Within DFT (PBE), intermetallic TaNbMo$_2$Co$_{12}$ (P$\bar{6}$m2) (+1% biaxial strain in the (0001) plane) is found to have an atomic volume of 11.9 Å^3/atom.
Within DFT-LDA, molybdenum iridium silicide (MoIrSi) (F$\bar{4}$3m) is found to have an atomic volume of 16.0 Å^3/atom.
Ge$_5$Sb$_8$Si (Pm) was studied in PET-OMat-S (machine-learned potential), where its atomic volume equals 31.8 Å^3/atom.
Tl2CsScF6 (I4/m) was studied in r2SCAN meta-GGA, where its atomic volume equals 20.2 Å^3/atom.
Measurements on unstrained SiC (P3m1) find a volume of 10.35 Å³/atom (diffraction). 14H-silicon carbide (P3m1) (+0.8% uniaxial strain along [11-20]) was studied in Tersoff (force field), where its atomic volume equals 10.1 Å^3/atom.
Within DFT (PBEsol), copper aluminum selenide (CuAl$_2$Se$_4$) (Fd$\bar{3}$m) is found to have an atomic volume of 20.2 Å^3/atom.
Within DFT-LDA, BrHg$_2$I (I4mm) (+2% biaxial strain in the (110) plane) is found to have an atomic volume of 31.1 Å^3/atom.
Within PET-MAD-S 1.6 (machine-learned potential), magnesium mercury zinc oxide (MgHg$_2$ZnO$_4$) (Pmmm) (at 3 GPa) is found to have an atomic volume of 12.2 Å^3/atom.
W2VSi3 (Cm) was studied in PET-OMAD-S (machine-learned potential), where its atomic volume equals 13.8 Å^3/atom.
intermetallic La$_3$Co$_2$ (R$\bar{3}$) was studied in DFT (PBEsol), where its atomic volume equals 23.2 Å^3/atom.
As measured, unstrained Ba2SmCu3O7 (Pmmm) has a volume of 13.57 Å³/atom (diffraction). orthorhombic Ba2SmCu3O7 (Sm-123) (Pmmm) (ε_biax = -2% in the (001) plane) was studied in DFT (PBEsol), where its atomic volume equals 12.8 Å^3/atom.
Within CHGNet 0.3.0+D3(BJ) (machine-learned potential), Cd$_2$SSe (P$\bar{4}$m2) (+2% uniaxial strain along [100]) is found to have an atomic volume of 26.9 Å^3/atom.
FIK$_2$ (P4/mmm) (at 1 GPa) was studied in DFT (PBE), where its atomic volume equals 28.1 Å^3/atom.
rhenium molybdenum sulfide (ReMoS$_4$) (P$\bar{6}$m2) was studied in rev-vdW-DF2, where its atomic volume equals 17.6 Å^3/atom.
Within GFN1-xTB (tight binding), NbS$_3$SeW (C2/m) (-1.5% biaxial strain in the (100) plane) (remark: doubtful: the cells may differ in a second way, such as a distortion that only some of them made, so their differences needn't come from the stated change) is found to have an atomic volume of 16.6 Å^3/atom.
lead bismuth tantalum sulfide (Pb$_2$BiTaS$_6$) (C2/m) was studied in SevenNet-l3i5 (machine-learned potential), where its atomic volume equals 25.6 Å^3/atom.
GeRu$_4$Si (P$\bar{6}$m2) was studied in DFT (PBEsol), where its atomic volume equals 13.4 Å^3/atom.
Within PET-MAD-S 1.6 (machine-learned potential), scandium gallium aluminum nitride (ScGaAl$_2$N$_4$) (P2/m) is found to have an atomic volume of 9.3 Å^3/atom.
magnesium zinc oxide (MgZnO$_2$) (P$\bar{4}$m2) (-1.2% biaxial strain in the (001) plane) was studied in optB88-vdW, where its atomic volume equals 12.2 Å^3/atom.
Pb$_3$Se$_2$Te (Immm) was studied in PET-OMat-S (machine-learned potential), where its atomic volume equals 31.8 Å^3/atom.
Hf4ZrCN4 (R3m) (+2.4% uniaxial strain along [1-100]) was studied in PET-OMat-S (machine-learned potential), where its atomic volume equals 12.1 Å^3/atom.
indium copper oxide (InCu$_7$O$_4$) (C2/m) was studied in r2SCAN meta-GGA, where its atomic volume equals 14.1 Å^3/atom.
In experiments on CaClF (P4/nmm), the volume is 17.23 Å³/atom (diffraction). Within DFT (PBE), CaClF (P4/nmm) is found to have an atomic volume of 17.7 Å^3/atom.
Within SevenNet-l3i5 (machine-learned potential), NaFe4Sb12 (Im-3) (+4.5% biaxial strain in the (001) plane) is found to have an atomic volume of 24.4 Å^3/atom.